GGA-PBE run on silica [I41/amd] finished: theoretical Eg^dir = 6.134 eV; vs experimental value: SiO2 (P42/mnm): optical gap 8.75 eV (single crystal, 290 K, optical absorption threshold)
HSE03 run on K2CuSbCl6 [Fm-3m] finished: theoretical Eg^dir = 2.697 eV
WC run on yttrium orthoaluminate [C2/m] finished: theoretical Eg^dir = 3.912 eV
rev-vdW-DF2 run on caesium sulfide [P42/mnm] finished: theoretical Eg^dir = 0.860 eV
HSE06@PBE run on WMo3Se8 [P-6m2], -0.5% uniaxial strain along [1-100] finished: theoretical Eg^dir = 2.011 eV
LDA run on TaVO5 [Cmcm], at 4 GPa finished: theoretical Eg^dir = 1.259 eV
LDA run on matlockite (PbFCl) finished: theoretical Eg^dir = 3.239 eV; vs experimental value: band gap 5.2 eV (single crystal, reflection spectroscopy)
RPBE run on double perovskite strontium gallium tantalate [Fm-3m], +1% (110) biaxial strain finished: theoretical Eg^dir = 3.964 eV
B3LYP run on LaCuS2 [P21/c], at a pressure of 16 GPa finished: theoretical Eg^dir = 2.298 eV
HSE06@PBE run on InGa3Se3S [P3m1], +1% biaxial strain in the (0001) plane finished: theoretical Eg^dir = 1.159 eV
PBE0 run on YLuAl2O6 [P-3m1] finished: theoretical Eg^dir = 6.553 eV
GW (G0W0 from PBE) run on SiGe [Pmma] finished: theoretical Eg^dir = 1.051 eV